Simulation summary

1. Th2N2Te [#139]: DFT (PBEsol) heat of formation -1.88 eV atom⁻¹
2. NdCo2Cd10 [#63]: DFT (PBE) heat of formation 0.00 eV atom⁻¹
3. CaSrSn2O6 [#38]: r²SCAN+D3(BJ) (remark: doubtful: it includes the strain energy of another functional's geometry) heat of formation -2.49 eV atom⁻¹
4. La2PN [#123]: DFT (PBE) heat of formation -1.19 eV atom⁻¹
5. NaHTi2O5 [#8]: DFT (PBE) (remark: doubtful: it includes the strain energy of another functional's geometry) heat of formation -2.40 eV atom⁻¹
6. Li2CuCl3 [#164]: DFT (PBEsol) heat of formation -1.33 eV atom⁻¹
7. SnO2 [#180]: PBEsol+D3 (remark: doubtful: it includes the strain energy of another functional's geometry) heat of formation -1.09 eV atom⁻¹; vs lab value: SnO2 (P42/mnm): formation enthalpy = -138.7 kcal/mol (298 K, CO/CO2 equilibrium)
8. CuPb3O4 [#42]: rev-vdW-DF2 heat of formation -1.06 eV atom⁻¹
9. Sn3N4 [P31c]: TPSS (remark: doubtful: it includes the strain energy of another functional's geometry) heat of formation 0.32 eV atom⁻¹
10. NiMnSb [#119]: PET-OMat-S (machine-learned potential) (remark: not the ground state) heat of formation -0.21 eV atom⁻¹
11. ZrTe [P-6m2]: PET-OMAD-S (machine-learned potential) heat of formation -0.99 eV atom⁻¹
12. SnSi3O8 [R3m]: MACE-MPA-0 (machine-learned potential) heat of formation -2.50 eV atom⁻¹
13. ordered TaGa0.5Al0.5 [#65]: MACE-MPA-0 (machine-learned potential) heat of formation -0.17 eV atom⁻¹
14. AlNbO4 [#65]: SevenNet-l3i5 (machine-learned potential) heat of formation -2.68 eV atom⁻¹
15. Hg2ZnTe3 [#5]: DFT (PBE) heat of formation -0.18 eV atom⁻¹
16. LiInSe2 [#115]: MACE-MPA-0+D3(BJ) (machine-learned potential) heat of formation -0.88 eV atom⁻¹
17. HfWC2 [P4/mmm]: DFT (PBE) heat of formation -0.40 eV atom⁻¹
18. Cs4Sb3Br3 [#8]: PET-OMAD-S (machine-learned potential) heat of formation -1.01 eV atom⁻¹
19. PtO2 [Fm-3m]: vdW-DF-cx heat of formation -0.37 eV atom⁻¹; vs lab value: PtO2 (phase not stated): formation enthalpy = -134 kJ/mol (298 K)
20. Sc2In2AlN5 [#160]: MACE-MPA-0 (machine-learned potential) heat of formation -0.86 eV atom⁻¹
21. ZnTe [#194]: AM05 heat of formation -0.13 eV atom⁻¹; vs lab value: ZnTe (F-43m): formation enthalpy = -119 kJ/mol (at 298 K)
22. ordered In0.6Al0.4Sb [#5]: TPSS (remark: doubtful: it includes the strain energy of another functional's geometry) heat of formation -0.09 eV atom⁻¹
23. LiAg2H6 [#150]: PET-OMat-S (machine-learned potential) heat of formation 0.26 eV atom⁻¹
24. Hf3GeO8 [#10]: r2SCAN meta-GGA heat of formation -3.34 eV atom⁻¹